DFT results

ScCl₃ (scandium chloride) [R3̄] by optB86b-vdW -> V/N 25.5 A^3/atom; vs experimental value: volume = 26.11 Å³/atom (293 K, diffraction)
δ-erbium(III) sulfide by GGA-PBE -> ΔHf -2.08 eV atom⁻¹